Q: What does DFT (PBEsol) give for InGaAlAs3 (space group P63mc)?
A: The elastic stiffness coefficient c$_{44}$ is 26.58 GPa, the ν (Hill average) is 0.278, the estimated Vickers hardness (empirical correlation) is 5.073 GPa, the longitudinal sound velocity v$_{l}$ (polycrystalline) is 4.707 km/s, the isotropic aggregate V$_{S}$ is 2.610 km/s and the Debye temperature Θ$_{D}$ from the average sound velocity is 298.1 K.

Q: What does DFT (PBEsol) give for intermetallic ScVMo$_{2}$ (space group P2/m, No. 10)?
A: The electronic DOS in a window of about ±0.2 eV centered on the Fermi energy is 1.003 states/eV per atom and the mean Fermi velocity ⟨v$_{F}$⟩ is 3.812 10⁵ m/s.

Q: What does DFT (PBEsol) give for alpha-Ga$_{2}$O$_{3}$ ((0001) in-plane biaxial strain of -3%)?
A: The cell length a is 4.855 Å, the unit-cell edge length c is 13.78 Å, the density is 6.642 g/cm3, the mean nearest-neighbor separation is 1.904 Å, the minimum distance from Ga to its nearest neighbors is 1.904 Å and the longest Ga bond length in the first coordination shell is 2.052 Å.
In the lab, unstrained Ga2O3 (R-3c) shows a = 4.982, c = 13.433 Å (powder). In the lab, unstrained Ga2O3 (corundum, R-3c) shows a density of 6.44 g/cm³ (calculated from unit cell).

Q: What does r2SCAN meta-GGA give for cubic perovskite CsPbBr$_{3}$ (uniaxial [110] strain of -1.5%)?
A: The hole effective mass (harmonic mean over directions) is 0.173 m0, the E(ε) − E(0) is 0.516 meV/atom and the uniaxial stress (+ tensile, − compressive) is -0.250 GPa.
As measured, unstrained CsPbBr3 (Pnma) has a hole mass of 0.24 m_e (single crystal, angle-resolved photoelectron spectroscopy).

Task: estimate the DFT (PBEsol) result for BiOBr (space group Pnma, No. 62) ((001) in-plane biaxial strain of +0.75%).
Answer: frequency of the lowest Γ-point optical mode (negative values denote imaginary frequencies) 36.53 1/cm, average high-frequency dielectric constant 6.686 and long-wavelength refractive index n$_{∞}$ averaged over polarisation directions 2.586
As measured, BiOBr (layered BiOBr, P4/nmm) has a refractive index of 2.2 (nanostructure, at 1550 nm, in the basal plane, spectral ellipsometry).

Task: estimate the DFT (PBEsol) result for Zr$_{2}$Nb$_{4}$C$_{3}$N$_{3}$ (space group P3m1, No. 156) (lattice parameters set to Ta$_{2}$Nb$_{4}$C$_{3}$N$_{3}$ values).
Answer: computed energy gap 0.00 eV

Q: What does DFT (PBEsol) give for LaBiTi2O6 (space group R32) (at 7.5 GPa)?
A: The volume is 11.6 Å3/atom.

Q: What does PET-OMat-S+D3(BJ) (machine-learned potential) give for Ga$_{5}$Al$_{3}$As$_{2}$Sb$_{6}$ (space group Pm, No. 6) (uniaxial [010] strain of +0.8%)?
A: The E(ε) − E(0) is 0.428 meV/atom and the uniaxial stress (+ tensile, − compressive) is 0.613 GPa.

Task: estimate the DFT-LDA result for FeNiSi$_{4}$ (iron nickel silicide) (space group P4/mmm, No. 123).
Answer: electronic DOS in a window of about ±0.2 eV centered on the Fermi energy 0.436 states/eV per atom

Task: estimate the PET-OMAD-S (machine-learned potential) result for In4B2P5As (space group Pm).
Answer: formation energy -0.01 eV per atom

Task: estimate the optB88-vdW result for BiAlSb$_{2}$Te$_{6}$ (space group R3m, No. 160) ((0001) in-plane biaxial strain of +1.6%).
Answer: volume 33.8 Å3/atom

Task: estimate the EAM (force field) result for intermetallic CoPtNi$_{2}$ (space group P4mm, No. 99).
Answer: elastic stiffness coefficient c$_{44}$ 98.22 GPa, ν (Hill average) 0.352, longitudinal sound velocity v$_{l}$ (polycrystalline) 4.496 km/s, isotropic aggregate V$_{S}$ 2.150 km/s and Debye temperature Θ$_{D}$ from the average sound velocity 316.7 K